Computed values

According to DFT (PBE), fct iron platinum has a lattice parameter a of 2.726 Å, a lattice constant c of 3.767 Å, a density ρ of 14.89 g cm⁻³ and a mean nearest-neighbor separation of 2.695 Å. In the lab, it shows a = 2.722, c = 3.7 Å (diffraction). In the lab, FePt (tetraferroplatinum, tetragonal, P4/mmm) shows a density of 15.16 g/cm³.